First-principles data

CrB-type PrNi was studied in vdW-DF2, where its V/N equals 24.3 Å^3/atom. Measurements on it find a volume of 22.06 Å³/atom (diffraction).
Zr₂InC MAX phase was studied in B3LYP, where its V/N equals 18.8 Å^3/atom.
B2 YAg was studied in HSE06+D3, where its V/N equals 22.7 Å^3/atom. When it is measured, the volume is 23.52 Å³/atom (diffraction).
chalcopyrite CuGaS₂ was studied in DFT-PBEsol, where its V/N equals 18.3 Å^3/atom. Experiment gives CuGaS2 (I-42d) a volume of 18.75 Å³/atom (diffraction).